Simulation summary

formula; symmetry; system; method; result; expt.
PdGa₅; I4/mcm, #140; -; GGA-PBEsol; "lattice constant a 6.395 Å; lattice constant c 9.919 Å"; a = 6.448, c = 10.003 Å (diffraction)
L11 NiCu; -; neutral copper vacancy defect, 32-atom cell, Cu-rich growth conditions; PET-OMat-S (machine-learned potential); formation energy 1.4 eV; -
(100)-oriented ordered Hf₀.₈Zr₀.₂C surface; C2/m, #12; 18.9-Å-thick slab; GGA-PBE; density of states within about 0.2 eV of the Fermi level 0.329 states/eV per atom; -
CuInAl; -; (110) film, about 9 Å thick; GGA-PBE; work function 4.4 eV; -
SiSSe; P3m1, #156; freestanding sheet, 1-layer slab; HSE; calculated smallest direct gap 2.249 eV; -
Zr₃NbC₄; R3̄m, #166; hafnium atom occupying a zirconium lattice site (site 1 of 2), site fraction 1/12; GGA-PBEsol; density of states within about 0.4 eV of the Fermi level 0.244 states/eV per atom; -
(112̄0)-oriented NbSiC₂ surface; R3m, #160; 8.0-Å-thick slab; GGA-PBE; "mean distance to the nearest neighbour 1.911 Å; distance between the film's outermost nuclei 6.525 Å; shortest distance between two atoms 1.816 Å"; -
ordered Zn₀.₅Cd₀.₅Te; P4̄m2, #115; bismuth atom occupying a zinc lattice site, site fraction 1/8; LDA; "lattice constant a 4.486 Å; lattice constant c 6.152 Å; mean distance from the doped site to its 4 nearest neighbours 3.021 Å; change in volume per atom 3.109 %"; -